First-principles data

With AM05, we obtain for Sr2Mg2Zn3CuSi4 (space group Cm) (remark: doubtful: it includes the strain energy of another functional's geometry) a formation energy of -0.25 eV per atom. Calculations on a freestanding sheet of HgI2 (mercury diiodide) (space group I41/amd) (1 layer) with HSE06+D3 yield an electron affinity of 4.14 eV. With optB88-vdW, we obtain for Ta at the Hg position (Ta_Hg) in stannite Cu2HgSiTe4 (1 in 5) (remark: doubtful: a missing or small moment may come from starting with too little spin, or none) a net spin moment of the cell of 0.499 μB and a largest spin moment on one atom of 0.407 μB. Calculations on Hf at the Zr position (Hf_Zr) (15-fold site) in Zr2CoGe2 (space group C2/m) (12.5% Hf) with HSE06 yield a density of states within about 0.4 eV of the Fermi level of 0.447 states/eV per atom. With r2SCAN, we obtain for Hf substituting for Cu in Au3Cu (space group Pm-3m) (1 in 8) a substitution energy of -1.25 eV. With HSE06+D3(BJ), we obtain for NbSe2IBr (space group P-1) a theoretical band gap of 1.79 eV. With r2SCAN+rVV10, we obtain for Sr2Zn2GeSn(11-20) (space group P-6m2) (6.7 Å film) a work function of 3.84 eV. Experiment gives Ca3SiO (Imma) a = 6.67, b = 9.43, c = 6.67 Å (powder X-ray diffraction, on the paper's own axes). With r2SCAN, we obtain for Ca3SiO (space group Imma) a lattice constant a of 6.636 Å, a lattice constant b of 9.387 Å and a lattice constant c of 6.660 Å. With HSE06, we obtain for a neutral vacancy on the C sublattice (V_C) (next to 5 Hf and 1 Zr) in Hf3ZrC4 (space group P4/mmm) (32-atom cell, from the pure elements) (remark: doubtful: it includes the strain energy of another functional's geometry) a formation energy of 1.37 eV. With PBEsol, we obtain for the (10-10) surface of Bi2AsTe (space group R-3m) (3.9 Å film) (remark: doubtful) a density of states within about 0.2 eV of the Fermi level of 0.480 states/eV per atom. Calculations on Co at the W position (Co_W) in SrWO4 (strontium tungsten oxide) (space group C2/c) (1 in 4) with PBEsol yield a net spin moment of the cell of 1 μB and a largest spin moment on one atom of 0.497 μB. With HSE06, we obtain for LaY2AlC (space group P4/mmm) a density of states within about 0.4 eV of the Fermi level of 0.312 states/eV per atom. With r2SCAN, we obtain for the (110) surface of La2AsSb (space group P4/mmm) (18.9 Å film) a theoretical band gap of 0.00 eV. Calculations on neutral Ca on the Pd site (Ca_Pd) in Ca3Pd2As4 (space group C2/m) (36-atom cell) with HSE06 yield a density of states within about 0.4 eV of the Fermi level of 0.200 states/eV per atom. Calculations on LaBrI2 (space group P21/m) with r2SCAN+SOC yield a theoretical smallest direct gap of 2.452 eV. With r2SCAN, we obtain for Ti2Pd2In(100) (space group P4/mbm) (3.7 Å film) a mean distance to the nearest neighbour of 2.622 Å, a distance between the film's outermost nuclei of 3.141 Å and a shortest distance between two atoms of 2.514 Å.